hybrid DFT (HSE06) run on NiPSe3 in C2/m, +3.6% biaxial strain in the (001) plane, other dimensions held (remark: not the ground state) finished: calculated energy band gap = 1.67 eV; vs experimental value: unstrained NiPSe3 (C2/m): optical gap = 1.2 eV
hybrid DFT (HSE06) run on ilmenite-type calcium tin oxide, -3% [11-20] uniaxial strain, lateral dimensions fixed finished: calculated energy band gap = 5.07 eV; vs experimental value: unstrained CaSnO3 (R-3): band gap = 4.4 eV (powder, optical absorption)
hybrid DFT (HSE06) run on BaIrRhB2 in No. 119 finished: calculated energy band gap = 0.00 eV
HSEsol run on cooperite (platinum monosulfide), at a pressure of 9 GPa finished: calculated energy band gap = 1.52 eV; vs experimental value: PtS (tetragonal, B17, P42/mmc): band gap = 0.64 eV (polycrystal, thermal gap, p-type)
hybrid DFT (HSE06) run on ordered In0.5Al0.5P0.125As0.875 in No. 160 finished: calculated energy band gap = 1.31 eV
hybrid DFT (HSE06) run on AgIn2NiBiSb in C2, at 2 GPa finished: calculated energy band gap = 0.00 eV
PBEsol+U run on CuHg2GaSe2S2 in No. 1 (remark: doubtful: the gap is so narrow that the bands may be crossed or inverted) finished: calculated energy band gap = 0.04 eV
hybrid DFT (HSE06) run on PbCdSnS3 in No. 156 finished: calculated energy band gap = 0.93 eV
HISS+SOC run on chalcopyrite copper gallium disulfide, uniaxial [110] strain of -1% finished: calculated energy band gap = 2.89 eV; vs experimental value: unstrained CuGaS2 (I-42d): band gap = 2.33 eV
r²SCAN+D3(BJ) run on Mg2Ag2Ga2Se3S3 in P1 finished: calculated energy band gap = 1.09 eV
hybrid DFT (HSE06) run on Be3HgTe4 in P-43m, -1.5% biaxial strain in the (110) plane finished: calculated energy band gap = 1.67 eV
hybrid DFT (HSE06) run on Hf3NbCN3 in No. 47, using the Hf3ZrCN3 cell parameters finished: calculated energy band gap = 0.00 eV
hybrid DFT (HSE06) run on NbMoPd in No. 129, (001) plane strained biaxially by +2%, remaining dimensions unchanged finished: calculated energy band gap = 0.00 eV
GLLB-SC run on rutile stannic oxide, under biaxial strain of +2.4% in the (110) plane finished: calculated energy band gap = 2.53 eV; vs experimental value: unstrained SnO2 (rutile, P42/mnm): band gap = 3.54 eV (298 K, direct)
hybrid DFT (HSE06) run on Be4Si3CN8 in C2, -3.6% uniaxial strain along [001], other dimensions held finished: calculated energy band gap = 5.05 eV
TASK run on ordered Zn0.5Hg0.5S0.25Se0.5Te0.25 in No. 25 finished: calculated energy band gap = 0.89 eV